Simulation summary

As measured, Ti3Sb (Pm-3n) has a volume of 17.76 Å³/atom (diffraction). PBEsol gives Ti3Sb (Pm-3n) a cell volume per atom of 17.0 A^3/atom.
PBEsol gives CoNi₆Sb (P4/mmm, tetragonal) ((110)-plane biaxial strain: +1%) a cell volume per atom of 11.6 A^3/atom.
r2SCAN predicts that Sr3LaAg4 (R-3m) has a heat of formation of -0.25 eV per atom.
PBEsol+D3(BJ) gives PbCd₂Te₃ (P3m1, trigonal) a calculated lowest direct band-gap energy E_dir of 0.868 eV.
PET-OMAD-S (machine-learned potential) predicts that Mg₄Au₃In (R3̄m, rhombohedral) has an elastic stiffness constant C44 of 18.40 GPa, a ν_VRH of 0.364, a polycrystalline longitudinal sound velocity of 3.346 km/s, a transverse acoustic velocity vT in polycrystalline form of 1.548 km/s and a θD from elastic constants of 197.2 K.
r2SCAN+SOC predicts that KFeO₃ (Pm3̄m, cubic) has a calculated band gap Eg of 0.00 eV.
r2SCAN gives Pb₂HfSnO₆ (P4/mmm, tetragonal) a mass density of 9.736 g/cm3, an average nearest-neighbor distance of 2.211 Å, a length of lattice vector a of 4.109 Å, a length of lattice vector c of 8.157 Å and a Sn-site bond length averaged over the 6 nearest neighbours of 2.045 Å.
HSE06+BSE predicts that CH₄N₂S (Pmc2₁, orthorhombic) (pressure: 4 GPa) has a lowest direct exciton binding energy of 0.778 eV and a n at 589 nm including e–h interaction of 2.142.
r2SCAN gives AuIn2SnBi (P3m1) (+1.5% biaxial strain in the (0001) plane) a lattice strain Δd/d0 of the (0001) planes of -1.747 %.
rev-vdW-DF2 gives Pt₃NiS₈ (R3̄m, rhombohedral) ((101̄0)-plane biaxial strain: +2.4%) a cell volume per atom of 20.0 A^3/atom.
PBEsol gives Ir₅CuAl₄ (P4/mmm, tetragonal) (-1.5% (001) biaxial strain, out-of-plane dimension fixed) an electronic density of states near the Fermi level (within about 0.2 eV) of 0.284 states/eV per atom, an energy relative to the unstrained structure of 11.52 meV per atom and an average in-plane normal stress (+ tensile, − compressive) of -9.254 GPa.
LDA+U gives Fe₂Cr₃O₈ (R3m, rhombohedral) a net magnetization of 0.62 μB per atom.
PET-OMAD-S (machine-learned potential) gives KLi₃H₄Se₄ (P2, monoclinic) a heat of formation of -0.61 eV per atom.
PBEsol predicts that HfNbCoSi₂ (I4̄m2, tetragonal) has a mass density of 8.398 g/cm3, an average nearest-neighbor distance of 2.487 Å, a length of lattice vector a of 3.583 Å, a length of lattice vector c of 11.90 Å and a Nb-site bond length averaged over the 8 nearest neighbours of 2.781 Å.
r2SCAN gives Mn₂Ge₄SeTe₅ (C2/m, monoclinic) (remark: not the ground state) a net magnetization of 0.83 μB per atom.
HSE06 gives GdSc₂ZnN (P4/mmm, tetragonal) (pressure: 5 GPa) an electronic density of states near the Fermi level (within about 0.2 eV) of 0.442 states/eV per atom, a spin polarization around the Fermi energy of -31.52 % and a maximum spin magnetic moment on a single atom of 7.027 μ_B.
PBEsol predicts that alpha-SrSiO3 (C2/c) (-1.5% biaxial strain in the (010) plane) (remark: doubtful) has a hole effective mass mh* harmonically averaged over directions of 4.259 mₑ.
HSE06 gives Ga3Al5P7As (R3m) (+1.5% biaxial strain in the (0001) plane, other dimensions held) an average nearest-neighbor distance of 2.384 Å, a minimum first-shell coordination distance d_min of Ga of 2.382 Å and a maximum distance from Ga to its first-shell neighbors of 2.403 Å.
r2SCAN gives CaTiCl₅ (C2/c, monoclinic) (remark: doubtful) an effective mass of electrons of 3.45 mₑ.
HSE03 predicts that KOH (R3m, rhombohedral) has a calculated band gap Eg of 5.04 eV.
SCAN+rVV10 gives Sc₃UCo₆Ge₂ (P3m1, trigonal) an electronic density of states near the Fermi level (within about 0.4 eV) of 0.962 states/eV per atom.
HSE06 predicts that PbSi₄O₉ (C2, monoclinic) has a heat of formation of -2.59 eV per atom.
PBEsol gives CrRuGa (P3m1, trigonal) (remark: doubtful) an electronic density of states near the Fermi level (within about 0.2 eV) of 0.862 states/eV per atom, a spin polarization around the Fermi energy of -50.97 %, a GH of 69.21 GPa, a VRH Young's modulus of 186.4 GPa, an elastic stiffness constant C11 of 324.8 GPa and an elastic stiffness constant C12 of 158.1 GPa.
OFR2 gives UCuP2 (P4/nmm) a heat of formation of -0.66 eV per atom.
PBEsol predicts that Cs₃CrO₈ (I4̄2m, tetragonal) has a net magnetization of 0.08 μB per atom.
PBEsol gives CaY₂TiP₄ (P2/m, monoclinic) a heat of formation of -1.31 eV per atom.
rVV10 predicts that C9H5N (P-1) (at 1 GPa) has a min. optical phonon freq. at Γ (imag. as negative) of 34.89 cm⁻¹.
HSE06 predicts that Ba2InBiP (P21/m) (at 0.5 GPa) has an electronic density of states near the Fermi level (within about 0.2 eV) of 0.342 states/eV per atom.
HSE06 gives Cs₃KF₄ (R3m, rhombohedral) a cell volume per atom of 26.5 A^3/atom.
Experiment gives GeSe (Pnma) a formation enthalpy of -50.3 kJ/mol (298.15 K). rev-vdW-DF2 predicts that GeSe (Pmma, orthorhombic) has a heat of formation of -0.13 eV per atom.
r2SCAN predicts that Ag₅Al₂ (I4/mmm, tetragonal) (pressure: 2.5 GPa) has an electronic density of states near the Fermi level (within about 0.2 eV) of 0.218 states/eV per atom.
r2SCAN gives EuCu₂Al (R3̄m, rhombohedral) a bulk modulus K of 60 GPa.